Simulation summary

GeSi<sub>3</sub>O<sub>8</sub> (space group Cmmm) (+1.5% (001) biaxial strain) was studied in GLLB-SC, where its hole eff. mass (directional harmonic avg.) equals 1.444 m₀.

Within MACE-MPA-0 (machine-learned potential), CrMoC2 (space group R-3m) (+2% biaxial strain in the (0001) plane) is found to have a volume per atom of 9.5 Å3/atom.

MgTe (space group P6<sub>3</sub>mc) (uniaxial strain ε = +1% along [11-20]) was studied in PBEsol, where its a equals 4.554 Å, its c-axis length equals 14.81 Å, its crystal density equals 3.766 g cm⁻³, its mean distance to the closest neighbouring atom equals 2.789 Å, its minimum first-shell coordination distance d<sub>min</sub> of Mg equals 2.787 Å and its distance from magnesium to the furthest atom in its first coordination sphere equals 2.796 Å. Experimentally, unstrained MgTe (wurtzite, P63mc) has a density of 3.85 g/cm³.

Within PBEsol, an ultrathin sheet of Bi<sub>2</sub>Te<sub>2</sub>Se (in-plane strain: +0.8%, biaxial) is found to have a lowest q = 0 optical phonon frequency ν<sub>opt</sub> (minus sign if imaginary) of 36.70 cm⁻¹.

Within PBEsol, 2H-CuGaO2 (space group P63/mmc) is found to have a K<sub>0</sub> of 168 GPa. When CuGaO2 (delafossite, R-3m) is measured, the bulk modulus is 202 GPa (powder).

Within r2SCAN, AlGaB4N6 (space group Pm) (-2% biaxial strain in the (001) plane) is found to have a volume per atom of 7.3 Å3/atom.

Ba2AlTaO6 (space group Fm-3m) was studied in AM05, where its volume per atom equals 12.7 Å3/atom.

ZrHfPb<sub>2</sub>O<sub>6</sub> (space group P4mm) (+0.8% (110) biaxial strain) was studied in r2SCAN, where its relative change in the (110) interplanar spacing equals -0.522 %.

Within PET-OMat-S (machine-learned potential), PtK<sub>2</sub>C<sub>2</sub> (space group P-3m1) (uniaxial strain ε = +1% along [11-20]) is found to have a volume per atom of 24.7 Å3/atom.

Within PBEsol, an ultrathin sheet of GeSb<sub>2</sub>S<sub>4</sub> (in-plane strain: -1%, biaxial) (remark: doubtful) is found to have a CBM depth below vacuum of 4.80 eV.

Within PBE, Ti<sub>6</sub>BSi<sub>2</sub> (space group P-62m) (+1% (0001) biaxial strain) is found to have an a of 6.856 Å, a c-axis length of 3.288 Å, a crystal density of 4.394 g cm⁻³, a mean distance to the closest neighbouring atom of 2.511 Å, a minimum first-shell coordination distance d<sub>min</sub> of B of 2.320 Å and a distance from boron to the furthest atom in its first coordination sphere of 2.320 Å. In the lab, unstrained Ti6BSi2 (P-62m) shows a = 6.803, c = 3.337 Å (polycrystal, 295 K, X-ray diffraction).

ScInAl2As4 (space group I4/mmm) was studied in LAK, where its density of states N(E) averaged over approximately E<sub>F</sub> ± 0.2 eV equals 0.318 states/eV per atom.

AgRb<sub>2</sub>PO<sub>4</sub> (space group P2<sub>1</sub>/m) was studied in PBEsol, where its mean distance between the phosphorus site and the 4 closest atoms equals 1.561 Å.

OsZrPbSrO<sub>6</sub> (space group I-4) was studied in MACE-MPA-0 (machine-learned potential), where its volume per atom equals 13.7 Å3/atom.

Within WC, FeNaO<sub>2</sub> (space group R-3m) (↑↓↑↓ spin stacking of (10-11) planes) (remark: doubtful) is found to have a density of states N(E) averaged over approximately E<sub>F</sub> ± 0.4 eV of 0.651 states/eV per atom.

SiSn (space group Fm-3m) ((001) plane strained biaxially by +1.5%, remaining dimensions unchanged) was studied in GFN1-xTB (tight binding), where its lowest q = 0 optical phonon frequency ν<sub>opt</sub> (minus sign if imaginary) equals 282.9 cm⁻¹.

A sheet of PtS2 was studied in r2SCAN, where its calculated E<sub>gap</sub> equals 2.04 eV.

Within r2SCAN, VNbTa<sub>2</sub>O<sub>10</sub> (space group Pm) (uniaxial strain ε = +3% along [100]) is found to have a calculated E<sub>gap</sub> of 1.83 eV.

Rb<sub>6</sub>ClBr<sub>5</sub> (space group C2/m) ((100) plane strained biaxially by +1%, remaining dimensions unchanged) was studied in HSE06@PBE, where its calculated minimum direct band gap equals 5.205 eV.

Within Stillinger-Weber (force field), CdHg<sub>2</sub>SeTe<sub>2</sub> (space group I-4m2) is found to have a K<sub>0</sub> of 45 GPa.

Within PBEsol, SrLaFeTiO6 (space group F-43m) (-1.5% uniaxial strain along [111]) is found to have a magnetic moment per atom of 0.10 μB per atom.

Ag5CuSn2 (space group Pmm2) (-3% uniaxial strain along [100]) was studied in r2SCAN, where its density of states N(E) averaged over approximately E<sub>F</sub> ± 0.2 eV equals 0.265 states/eV per atom, its E<sub>strain</sub> equals 3.990 meV per atom and its uniaxial normal stress (compression negative) equals -2.287 GPa.

α-quartz GeO2 (space group P3221) was studied in GW (G0W0@PBE), where its calculated minimum direct band gap equals 5.797 eV. As measured, GeO2 (P3221) has a band gap of 6.6 eV (hexagonal, quartz type).

Within HSEsol, tetragonal HfO<sub>2</sub> is found to have a calculated E<sub>gap</sub> of 6.21 eV. As measured, HfO2 (phase not stated) has a band gap of 6.0 eV (gate oxide).